DFT results

BiRuLa<sub>2</sub>O<sub>6</sub> (space group R3)
functional: hybrid DFT (HSE06)
calculated band gap: 0.00 eV

wurtzite indium(III) arsenide
functional: hybrid DFT (HSE06)
calculated band gap: 0.42 eV
experiment: InAs (wurtzite, P63mc): band gap 0.48 eV (nanostructure, 10 K, polarized photocurrent spectroscopy)